Simulation summary

ZrFeNiSi2 (I-4m2) | r²SCAN+rVV10 | formation enthalpy -0.68 eV atom⁻¹
Pd₂AuIn (P4/mmm) | r2SCAN | mean atomic volume 16.6 Å^3/atom
Ga2Al2N3P (P3m1) | PET-OMat-S (machine-learned potential) | K_0 137 GPa
RbCdYBr₆ (P312) | r²SCAN+D3(BJ)-ATM | electron effective mass m* 0.63 m_e
NbRhSn (F4̄3m) | r2SCAN | mean atomic volume 19.6 Å^3/atom; vs expt.: volume 19.21 Å³/atom (diffraction)
AgGaS2 (Cc) | TPSSh | theoretical bandgap energy 1.95 eV; vs expt.: AgGaS2 (chalcopyrite, I-42d): band gap 2.69 eV (300 K, direct)
D022 TaAl₃, -0.5% biaxial strain in the (100) plane | PBEsol | electronic density of states near the Fermi level (within about 0.2 eV) 0.167 states/eV per atom | avg. Fermi velocity v_F 3.264 10⁵ m/s | energy difference ΔE with respect to the unstrained lattice 0.711 meV atom⁻¹ | average in-plane stress (σ_xx + σ_yy)/2 (tensile > 0) -1.460 GPa
γ-Sr₂GeSe₄ | LDA | theoretical smallest direct gap 1.705 eV; vs expt.: band gap 2.0 eV (optical)
Mg₂Zr₃O₈ (C2/m) | SevenNet-0 (machine-learned potential) | formation enthalpy -3.04 eV atom⁻¹
Ba₂GaTaO₆ (Fm3̄m) | BLYP | theoretical smallest direct gap 3.961 eV
TaPt (P4/mmm) | r2SCAN | lattice constant a 2.804 Å | c-axis length 4.102 Å | density 19.36 g/cm^3 | average nearest-neighbour interatomic distance 2.804 Å | average distance d_avg from Ta to the 12 nearest atoms 2.836 Å
Ba4N2HCl (R-3m), on the lattice of Sr4N2HCl | r2SCAN | average nearest-neighbour interatomic distance 2.722 Å | mean distance between the Ba site and its first-shell neighbors 2.676 Å
GeSiCSn (P4̄m2) | r2SCAN (remark: without LO-TO splitting) | highest-frequency Γ mode without LO–TO splitting 559 cm-1
InAl2BSb4 (R3m) | BLYP (remark: doubtful: it includes the strain energy of another functional's geometry) | formation enthalpy 0.03 eV atom⁻¹
RbCdIrBrCl₅ (P1) | r2SCAN | max. Γ phonon freq. (computed cell) 317.1 cm-1 | ΔE_mix vs. P312 RbCdIrCl₆ and P312 RbCdIrBr₆ -0.761 meV atom⁻¹
Ti2TaNbRu4 (P4/mmm) | HSE06 | formation enthalpy -0.71 eV atom⁻¹
TaFePtPd (I4̄m2), +2% biaxial strain in the (001) plane, other dimensions held | r2SCAN | softest optical mode frequency at q = 0 (negative if unstable) 101.0 cm-1
chalcopyrite Ga₀.₅Al₀.₅As | GFN1-xTB (tight binding) | mean atomic volume 22.8 Å^3/atom
Nb₂TiSiC₄ (P3m1), +1.5% shear strain between [1-100] and [0001] | PET-OMat-S (machine-learned potential) | softest optical mode frequency at q = 0 (negative if unstable) 74.68 cm-1
TiSi₄C₅ (I4̄) | LAK (remark: doubtful: it includes the strain energy of another functional's geometry) | formation enthalpy -0.21 eV atom⁻¹
ordered CdS₀.₂Se₀.₆Te₀.₂ (R3m), at 2 GPa | HSE06 | mean atomic volume 28.4 Å^3/atom
MgV₂S₄O₂ (Cm) | PET-OMAD-S (machine-learned potential) | Debye temperature derived from elastic moduli 266.8 K
Zr₂BiSb (R3m), -2.25% uniaxial strain along [0001] | r2SCAN | mean atomic volume 25.7 Å^3/atom
ZnZrTa (Cmme) | PET-OMAD-S (machine-learned potential) | arithmetic mean of the Voigt and Reuss shear moduli 22.50 GPa | Hill Young's modulus E_H 63.31 GPa | polycrystalline Poisson's ratio ν (Hill average) 0.407 | longitudinal wave speed c_L in a polycrystal 3.685 km/s | transverse sound velocity v_t of the polycrystalline aggregate 1.461 km/s | Debye temperature derived from elastic moduli 189.0 K
ordered NaMg₀.₅Zn₀.₅Sb₀.₂₅As₀.₇₅ (Fmm2) | AM05 (remark: doubtful: the cell and its end members may not have kept one structure) | ΔE_mix vs. P4̄m2 Na₂MgZnAs₂ and P4̄m2 Na₂MgZnSb₂ 8.660 meV atom⁻¹
alpha-CF₄ | LDA | softest optical mode frequency at q = 0 (negative if unstable) 43.89 cm-1
HfNbTiN₃ (P312) | PET-OMat-S (machine-learned potential) | arithmetic mean of the Voigt and Reuss shear moduli 121.6 GPa | Hill Young's modulus E_H 315.1 GPa | elastic constant C11 387.0 GPa | elastic constant C12 151.2 GPa | elastic constant C13 190.0 GPa | elastic constant C33 499.1 GPa
Ti₃HfCN₃ (P4/mmm) | LDA | electronic density of states near the Fermi level (within about 0.2 eV) 0.384 states/eV per atom
ScZr2N3 (Immm) | PET-MAD-S 1.6 (machine-learned potential) | formation enthalpy -2.10 eV atom⁻¹
FeAl (Imma), at 2 GPa | HSE06 (remark: doubtful: it relaxed to a cell whose proportions differ from the given one's by over 8%) | softest optical mode frequency at q = 0 (negative if unstable) 168.2 cm-1
LaTaGe (P4/nmm) | OFR2 | electronic density of states near the Fermi level (within about 0.2 eV) 0.695 states/eV per atom
BaSrZnTeO6 (Cm) | HSE06 (remark: doubtful: it includes the strain energy of another functional's geometry) | ΔE_mix vs. C2/m Sr₂ZnTeO₆ and C2/m Ba₂ZnTeO₆ 12.05 meV atom⁻¹